DFT results

[r2SCAN+rVV10] CaMnO3 [Pm-3m] (remark: not the ground state): calculated Eg = 0.15 eV [experiment: CaMnO3 (Pnma): optical gap 1.55 eV (at room temperature, from the onset of optical conductivity)]